Computed values

r2SCAN+D3(BJ) predicts that Al3P2As(100) surface (I-4m2, no. 119) (7.9 Å slab) (remark: doubtful: it includes the strain energy of another functional's geometry) has a surface energy of 1.1 J/m2. GGA-PBE predicts that Ge4Si (Cm) has a theoretical gap between filled and empty levels of 0.129 eV. DFT-LDA predicts that MgSiO3 ilmenite(10-11) surface (11.7 Å slab) has an ionization potential of 5.9 eV. PBE+D3(BJ) predicts that an atomically thin sheet of NbOI2 (C2, no. 5) (2-layer) has an electron affinity of 4.4 eV. GGA-PBEsol gives a neutral Ga-on-Al antisite defect (Ga_{Al}) (site 2 of 2) in ordered In0.5Ga0.5AlO3 (R3, no. 146) (40 atoms per supercell) a mean outward shift of the defect site's first shell of neighbours of 0.057 Å and a largest shift of a host atom of 0.076 Å. BLYP predicts that the (010) surface of M'-YTaO4 (P2/c) (16.3 Å film) has a theoretical band gap of 4.1 eV. As measured, YTaO4 (P2/c) has an optical gap of 5.1 eV (at an unstated temperature, from absorption and luminescence, on a powder). r2SCAN+D4 predicts that InSb3Se3Te3 (Cm, no. 8) has a theoretical band gap of 0.2 eV. GGA-PBE predicts that a neutral Al monovacancy (V_{Al}) (next to 3 As and 1 Sb) in ordered AlAs0.5Sb0.5 (P3m1, no. 156) (36 atoms per supercell) has a net spin moment of the cell of 0.922 μB and a largest spin moment on one atom of 0.051 μB. GGA-PBEsol predicts that a neutral In monovacancy (V_{In}) (next to 8 In and 2 Ni) in In9Ni2K (P6/mmm, no. 191) (24 atoms per supercell) has a mean outward shift of the defect site's first shell of neighbours of -0.061 Å and a largest shift of a host atom of 0.219 Å. r2SCAN+rVV10 gives a neutral Sb monovacancy (V_{Sb}) (site 3 of 7) in Al3Ga4Sb7 (R3m, no. 160) (42-atom simulation cell, with respect to the elemental phases) (remark: doubtful: it includes the strain energy of another functional's geometry) a formation energy of 3.8 eV. DFT-LDA predicts that Te8Se(100) surface (C2, no. 5) (14.8 Å slab) has an electron affinity of 4.4 eV. GGA-PBEsol predicts that L21 SnCo2Ti(110) surface (6.4 Å slab) has a surface energy of 1.8 J/m2. GGA-PBE gives Zr3ScSi4(100) surface (Imm2, no. 44) (5.7 Å slab) a mean distance to the nearest neighbour of 2.563 Å, a distance between the film's outermost nuclei of 4.036 Å and a shortest distance between two atoms of 2.388 Å. GGA-PBE gives wurtzite GaP(10-10) surface (6.7 Å slab) a surface energy of 0.6 J/m2. As measured, GaP (F-43m) has a surface energy of 2.6 J/m² (single crystal, (100) face, indentation bend fracture). GGA-PBE predicts that the (11-20) surface of CuBi (P63/mmc) (8.7 Å film) (remark: doubtful: it includes the strain energy of another functional's geometry) has a surface energy of 0.5 J/m2. GGA-PBE predicts that the (110) surface of chalcopyrite ZnSiP2 (I-42d) (5.7 Å film) has a theoretical smallest direct gap of 0.330 eV. In the lab, bulk ZnSiP2 (chalcopyrite, I-42d) shows a smallest direct gap of 2.96 eV (298 K, at Gamma).